First-principles data

At the LAK level, the (110) surface of YAl2N3 (Cmc21) (15.0 Å film) shows an ionization potential of 3.93 eV.

According to DFT-PBE, Ni2MgSn (Fm-3m) has a volume of 14.7 Å³ per atom. In experiments on it, the volume is 14.17 Å³/atom (diffraction).

According to HSE06@PBE, alpha-gallia (0001) (R3̄c) (9.0 Å thin film) has a theoretical smallest direct gap of 4.713 eV. Experimentally, bulk Ga2O3 (α (corundum), R-3c) has a smallest direct gap of 5.3 eV.

At the DFT-r2SCAN level, rhombohedral In₂Ga₂AlP₅ (112̄0) (R3m) (4.0 Å thin film) shows an electron affinity of 3.62 eV.

According to DFT-PBE, a neutral V(Br) center in rock-salt lithium bromide (calculated in a cell of 54 atoms) has a mean outward shift of the defect site's first shell of neighbours of -0.044 Å and a largest shift of a host atom of 0.044 Å.

According to DFT-PBEsol, a Nb(Hf) center in a sheet of hafnium chloronitride (1 in every 8 substituted) has a theoretical widest gap near the Fermi level of 2.024 eV and a theoretical gap between filled and empty levels of 0.000 eV.

At the optB88-vdW level, the (110) surface of SiO2 (I-4) (6.3 Å film) (remark: doubtful: it includes the strain energy of another functional's geometry) shows a surface energy of 1.73 J/m². Experimentally, SiO2 (amorphous) has a mean surface energy of 0.259 J/m² (296 K, surface enthalpy, dried precipitated silica gel, heat of solution calorimetry).

At the DFT-PBE level, orthorhombic ordered CuIn₀.₅Al₁.₅ (110) (Fmm2) (4.3 Å thin film) (remark: doubtful: it includes the strain energy of another functional's geometry) shows a surface energy of 1.01 J/m².

At the DFT-PBE level, the (111) surface of NiSi2 (Fm-3m) (12.6 Å film) shows a density of states within about 0.2 eV of the Fermi level of 0.322 states/eV per atom.

According to rSCAN, a Bi(Sn) center in hexagonal ordered Sn₀.₅Si₀.₅C (P6₃mc) (doped with 12.5% bismuth) has a largest spin moment on one atom of 0.174 μB.

According to PBE+D3, a neutral Oᵢ center in monoclinic ordered Ge₀.₅Si₀.₅O₂ (P2₁) (pure-element reservoirs, 24-atom supercell) (remark: doubtful: it includes the strain energy of another functional's geometry) has a defect formation energy of 1.74 eV.

According to DFT-r2SCAN, pyrite-type iridium(IV) oxide (110) (5.2 Å thin film) (remark: doubtful: the cells may differ in a second way, such as a distortion that only some of them made, so their differences needn't come from the stated change) has a work function of 5.57 eV.

According to DFT-PBEsol, monoclinic InGaAl₃As₅ (Cm) has an energy of formation of -0.35 eV per atom.

According to DFT (LDA), chalcopyrite copper aluminum selenide (110) (I4̄2d) (3.9 Å thin film) has a theoretical smallest direct gap of 2.421 eV. Measurements on bulk CuAlSe2 (chalcopyrite, I-42d) find a band gap of 2.7 eV (direct).

At the DFT-r2SCAN level, omega-phase titanium (101̄0) (16.7 Å thin film) shows a density of states within about 0.2 eV of the Fermi level of 1.120 states/eV per atom.

According to DFT-PBEsol, hexagonal TiCoSi (P6̄2m) has a density of states within about 0.4 eV of the Fermi level of 0.732 states/eV per atom.

At the DFT-r2SCAN level, an isolated sheet of ZrTiPt₂Se₄Te₄ shows an energy of mixing from TiPtSe2Te2 and ZrPtSe2Te2 as such sheets of 3.321 meV/atom.

At the DFT-PBEsol level, monoclinic K₆Au₂Si₅Ge₃ (Pm) shows an energy of formation of -0.19 eV per atom.

According to DFT-PBE, a Sb(Bi) center in tetragonal Rb₂Sc₂Bi₂S (I4/mmm) (1 in every 10 substituted) has a substitution energy of -0.28 eV.

At the DFT-PBE level, the (111) surface of antifluorite Mg2Sn (Fm-3m) (7.8 Å film) (remark: doubtful: it includes the strain energy of another functional's geometry) shows a surface energy of 0.44 J/m².

At the MACE-MPA-0 (machine-learned potential) level, monoclinic Ba₃SrO₂I₄ (Cm) shows an energy of formation of -2.33 eV per atom.

At the DFT-PBEsol level, monoclinic ordered In₀.₂Ga₀.₈Sb (Cm) shows a lattice constant a of 7.552 Å, a lattice constant b of 4.411 Å, a lattice constant c of 18.07 Å, a density of 5.583 g/cm³, a mean distance to the nearest neighbour of 2.659 Å and a mean distance from In to its 4 nearest neighbours of 2.773 Å.

According to DFT-PBE, Mg2AuCu3 (R-3m) (under -0.75% of biaxial strain in the (0001) plane ({111} on the underlying cubic axes)) has a density of states within about 0.4 eV of the Fermi level of 0.385 states/eV per atom.

At the HSE06@PBE level, monoclinic gallium metaphosphate (Cc) shows a theoretical band gap of 6.77 eV.